First-principles data

SnPt3S8, neutral platinum-on-sulfur antisite defect (site 1 of 4) in a sheet, 36-atom cell by HSE -> theoretical widest gap near the Fermi level 2.302 eV, theoretical gap between filled and empty levels 2.302 eV
CeCoSb2 in P4/nmm by LDA -> density of states within about 0.2 eV of the Fermi level 1.079 states/eV per atom, spin polarisation near the Fermi level -4.74 %, largest spin moment on one atom 0.936 μB
LiCaSb in Pnma, (001)-oriented surface, 12.3 Å film by GGA-PBEsol -> mean distance to the nearest neighbour 2.864 Å, distance between the film's outermost nuclei 11.00 Å, shortest distance between two atoms 2.714 Å
CrPd2Au in P4/mmm, neutral chromium-site vacancy, 32-atom cell, from the pure elements by GGA-PBEsol -> defect formation energy 1.08 eV
K2NaSbO4 in I-4, (100)-oriented surface, 15.3 Å film by LDA (remark: doubtful: it includes the strain energy of another functional's geometry) -> surface energy 0.37 J/m²
KBaSb in P63/mmc, (11-20) surface, 8.9 Å film by AM05 -> theoretical band gap 0.33 eV
Sc2HfP2 in P4/mbm, chlorine incorporated on the phosphorus sublattice, 1 in 16 by SevenNet-0 (machine-learned potential) -> substitution energy 0.80 eV
ZrSSe in Pm, tantalum incorporated on the zirconium sublattice (next to 4 S and 2 Se), 1 in 8 by HSE06+D3(BJ) -> theoretical widest gap near the Fermi level 0.564 eV, theoretical gap between filled and empty levels 0.000 eV [measured: undoped ZrSSe (alloy, P-3m1): band gap 1.32 eV (optical absorption)]